Computed values

Crystal, Space group, Case, Method, Remark, Result, expt.
Hf₂TaGe₂(100) slab, P4/mbm, 10.3 Å film, r²SCAN, -, work function 4.03 eV, -
ordered Cd₀.₅Hg₀.₅O, R-3m, -, GGA-PBEsol, -, volume 16.5 Å³ per atom, Cd0.5Hg0.5O (C2/m): volume 15.04 Å³/atom (diffraction)
Mg2YIn3, Cmmm, -, HSE, doubtful: it includes the strain energy of another functional's geometry, formation energy -0.36 eV per atom, -
ordered Hf₀.₇₅Zr₀.₂₅S₀.₅Se₁.₅, Pm, "atomically thin sheet, 1 layer", r2SCAN+D3(BJ), doubtful, electron effective mass 0.41 electron masses, -